Measurements on NiSi (Pnma) find a volume of 12.09 Å³/atom (diffraction). With PBEsol, we obtain for cubic nickel silicide NiSi (F4̄3m, cubic) a cell volume per atom of 16.4 A^3/atom. Calculations on orthorhombic TiCdH₃F₃ (Pmmm, orthorhombic) (+1.2% uniaxial deformation along [010]) with SevenNet-0 (machine-learned potential) yield a cell volume per atom of 18.2 A^3/atom. With PBE+D3(BJ), we obtain for tetragonal ordered CsCl₀.₅Br₀.₅ (P4/mmm, tetragonal) ((001) in-plane biaxial strain of +3.6%) a cell volume per atom of 39.8 A^3/atom. Calculations on Ba2ZrSnO6 (Fm-3m) (-0.75% uniaxial strain along [111]) with rigid-ion Morse (force field) yield a cell volume per atom of 14.3 A^3/atom.